1. Al6TeO12 [R-3]: PBEsol c<sub>33</sub> 339.4 GPa, c<sub>44</sub> 145.9 GPa, Poisson's ratio (Hill) 0.277, longitudinal wave speed c<sub>L</sub> in a polycrystal 9.067 km s⁻¹, S-wave velocity of the polycrystalline material 5.038 km s⁻¹, elastic Debye temperature θ<sub>D</sub> 798.9 K
2. trigonal barium zirconium lead oxide Ba<sub>3</sub>ZrPb<sub>2</sub>O<sub>9</sub> [#164], lattice parameters set to Ba<sub>3</sub>ZrTi<sub>2</sub>O<sub>9</sub> values: r²SCAN c<sub>33</sub> 375.2 GPa, c<sub>44</sub> 134.5 GPa
3. Ga2AlP3 [P3m1]: PBE c<sub>33</sub> 162.9 GPa, c<sub>44</sub> 44.15 GPa
4. trigonal Ga<sub>5</sub>BAs<sub>6</sub> [#156]: r²SCAN c<sub>33</sub> 175.2 GPa, c<sub>44</sub> 46.74 GPa, Poisson's ratio (Hill) 0.235, Vickers hardness (empirical model) 7.623 GPa, longitudinal wave speed c<sub>L</sub> in a polycrystal 5.264 km s⁻¹, S-wave velocity of the polycrystalline material 3.098 km s⁻¹
5. 2H-zinc sulfide: PBE c<sub>33</sub> 137.0 GPa, c<sub>44</sub> 27.60 GPa [observed: C33 140 GPa (single crystal, ultrasonic), C44 28 GPa (single crystal, ultrasonic)]
6. trigonal AlGa<sub>2</sub>AsSb<sub>2</sub> [#156]: PBEsol c<sub>33</sub> 114.6 GPa, c<sub>44</sub> 29.46 GPa, Poisson's ratio (Hill) 0.256, Vickers hardness (empirical model) 5.063 GPa, longitudinal wave speed c<sub>L</sub> in a polycrystal 4.506 km s⁻¹, S-wave velocity of the polycrystalline material 2.581 km s⁻¹
7. hexagonal mercury zinc telluride HgZn<sub>2</sub>Te<sub>3</sub> [#186]: PBEsol c<sub>33</sub> 91.98 GPa, c<sub>44</sub> 15.93 GPa, Poisson's ratio (Hill) 0.318, longitudinal wave speed c<sub>L</sub> in a polycrystal 3.303 km s⁻¹, S-wave velocity of the polycrystalline material 1.705 km s⁻¹, elastic Debye temperature θ<sub>D</sub> 182.9 K
8. rhombohedral Ge<sub>9</sub>C [#160]: PBE c<sub>33</sub> 155.0 GPa, c<sub>44</sub> 43.65 GPa, Poisson's ratio (Hill) 0.217, Vickers hardness (empirical model) 6.977 GPa, longitudinal wave speed c<sub>L</sub> in a polycrystal 5.014 km s⁻¹, S-wave velocity of the polycrystalline material 3.016 km s⁻¹
9. tetragonal Cd<sub>3</sub>F<sub>2</sub>Br<sub>4</sub> [#139]: r²SCAN c<sub>33</sub> 104.3 GPa, c<sub>44</sub> 3.79 GPa
10. InGaN2 [P3m1]: PBE c<sub>33</sub> 284.8 GPa, c<sub>44</sub> 59.14 GPa, Poisson's ratio (Hill) 0.285, Vickers hardness (empirical model) 10.49 GPa, longitudinal wave speed c<sub>L</sub> in a polycrystal 6.038 km s⁻¹, S-wave velocity of the polycrystalline material 3.308 km s⁻¹
11. trigonal Mg<sub>2</sub>AsCl [#156]: PBEsol c<sub>33</sub> 90.44 GPa, c<sub>44</sub> 5.85 GPa
12. InGa3P4 [P3m1]: r²SCAN c<sub>33</sub> 184.4 GPa, c<sub>44</sub> 39.69 GPa, Poisson's ratio (Hill) 0.248, Vickers hardness (empirical model) 7.364 GPa, longitudinal wave speed c<sub>L</sub> in a polycrystal 5.814 km s⁻¹, S-wave velocity of the polycrystalline material 3.365 km s⁻¹
13. trigonal magnesium germanium nitride [#156], lattice parameters set to MgSiN<sub>2</sub> values: LDA c<sub>33</sub> 401.0 GPa, c<sub>44</sub> 52.58 GPa, Poisson's ratio (Hill) 0.327, longitudinal wave speed c<sub>L</sub> in a polycrystal 8.095 km s⁻¹, S-wave velocity of the polycrystalline material 4.101 km s⁻¹, elastic Debye temperature θ<sub>D</sub> 621.3 K
14. tetragonal tantalum tungsten sulfide TaWS<sub>8</sub> [#89]: PBE c<sub>33</sub> 184.2 GPa, c<sub>44</sub> 36.30 GPa
15. hexagonal ordered W<sub>0.75</sub>Mo<sub>0.25</sub>S<sub>2</sub> [#187]: GFN1-xTB (tight binding) (remark: doubtful: it relaxed to a cell whose proportions differ from the given one's by over 8%) c<sub>33</sub> 84.77 GPa, c<sub>44</sub> 11.04 GPa
16. trigonal hafnium oxide [#164]: rev-vdW-DF2 c<sub>33</sub> 45.49 GPa, c<sub>44</sub> 11.75 GPa